Calculated properties

Q: What does vdW-DF give for neutral V_Mg (site 1 of 3) in MgO2Sn (Pm) (relative to the pure elements, supercell of 24 atoms) (remark: doubtful: it includes the strain energy of another functional's geometry)?
A: The formation energy is 4.03 eV.

Task: estimate the WC result for a neutral Bi vacancy in half-Heusler LiMgBi (F-43m) (24-atom cell, from the pure elements) (remark: doubtful: it includes the strain energy of another functional's geometry).
Answer: formation energy 2.79 eV

Q: What does GGA-PBEsol give for the (100) AgP2 surface (P21/c) (film 11.3 angstroms in thickness)?
A: The surface energy is 0.42 J/m2.

Task: estimate the r2SCAN+D3(BJ) result for an isolated sheet of CdH4MgO4 (C2/m) (1L nanosheet).
Answer: ionization energy 4.41 eV

Task: estimate the PBE+D3(BJ) result for BiClTe (P63mc).
Answer: formation energy -0.63 eV/atom
As measured, BiClTe (P63mc) has a formation enthalpy of -165 kJ/mol (give or take 0.023, at 298 K, from vapour pressures).

Q: What does GGA-PBE give for vanadium on the zirconium site (8-fold site) in GeO8Zr3 (I-42m) (sublattice concentration 1/6)?
A: The calculated widest gap near the Fermi level is 0.998 eV and the calculated gap between filled and empty levels is 0.675 eV.

Task: estimate the GGA-PBE result for the (11-20) surface of PtCuAl3 (P3m1) (6.3 Å film).
Answer: work function 4.58 eV

Task: estimate the GGA-PBEsol result for Ge4Mo3Si4W (I4mm).
Answer: formation energy -0.36 eV/atom

Q: What does DFT-LDA give for Cu_Mg (site 2 of 3) in Mg2O3Zn (P-6m2) (doped with 25% copper)?
A: The net spin moment of the cell is 1 μB and the largest spin moment on one atom is 0.596 μB.

Task: estimate the DFT-LDA result for the (110) surface of MnZn (Pm-3m) (10.4 Å film).
Answer: net magnetic moment 1.63 μB/atom

Task: estimate the GGA-PBE result for Ga2InN6Sc2Y (C2).
Answer: hole mass (harmonic mean over directions) 0.437 m_e

Task: estimate the r2SCAN meta-GGA result for the (110) rock-salt BaSe surface (film 6.9 angstroms in thickness).
Answer: surface energy 0.73 J/m2

Task: estimate the PBEsol+D3(BJ) result for γ-GaSe.
Answer: calculated widest gap near the Fermi level 0.659 eV and calculated gap between filled and empty levels 0.659 eV
Experimentally, it has a band gap of 2.0 eV.

Q: What does GGA-PBEsol give for the (010) Pb5Se2Te3 surface (C2/m) (film 6.3 angstroms in thickness)?
A: The electron affinity is 3.40 eV.

Task: estimate the r2SCAN meta-GGA result for PtSn4 (Ccce).
Answer: volume 23.9 Å³/atom
In experiments on it, the volume is 23.39 Å³/atom (diffraction).

Task: estimate the r2SCAN meta-GGA result for Pd_Pt (11-fold site) in Pt2Si (P31m) (sublattice concentration 1/18) (remark: doubtful: it includes the strain energy of another functional's geometry).
Answer: substitution energy -0.37 eV

Task: estimate the WC result for the (110) W surface (film 9.0 angstroms in thickness) (remark: doubtful: it includes the strain energy of another functional's geometry).
Answer: surface energy 3.54 J/m2
Experiment gives W (Im-3m) a mean surface energy of 2.9 J/m² (crystal-vapour).

Task: estimate the vdW-DF-C09 result for the (11-20) AuCrO2 surface (R-3m) (film 4.6 angstroms in thickness).
Answer: largest spin moment on one atom 2.928 μB

Task: estimate the GGA-PBEsol result for the (10-10) hcp Al surface (film 7.4 angstroms in thickness).
Answer: work function 4.29 eV
In the lab, Al (phase not stated) shows a work function of 4.2 eV (value at 0 K).

Task: estimate the HSE06@PBE result for neutral V_Sn in S2Sn (Fd-3m) (48 atoms per supercell) (remark: doubtful).
Answer: calculated widest gap near the Fermi level 0.964 eV
When undoped S2Sn (P-3m1) is measured, the band gap is 2.28 eV (single crystal, 300 K, indirect, XPS and IPES).

Q: What does GGA-PBEsol give for GaNbO4 (C2/m)?
A: The lattice constant a is 12.53 Å, the lattice constant b is 3.792 Å, the lattice constant c is 6.612 Å, the density is 5.035 g/cm³, the mean distance to the nearest neighbour is 1.884 Å and the β of the conventional cell is 107.9 °.
Experimentally, it has a = 12.66, b = 3.792, c = 6.615 Å (diffraction, on the paper's own axes).

Q: What does GGA-PBE give for a neutral Si vacancy (next to 1 Ge and 3 Si) in SnSi2Ge3 (P3m1) (24-atom cell)?
A: The density of states within about 0.4 eV of the Fermi level is 0.224 states/eV per atom.

Q: What does r2SCAN meta-GGA give for Al4Ba (I4/mmm)?
A: The density of states within about 0.2 eV of the Fermi level is 0.246 states/eV per atom.

Task: estimate the TPSS result for IrS2 (Pa-3).
Answer: density of states within about 0.4 eV of the Fermi level 0.658 states/eV per atom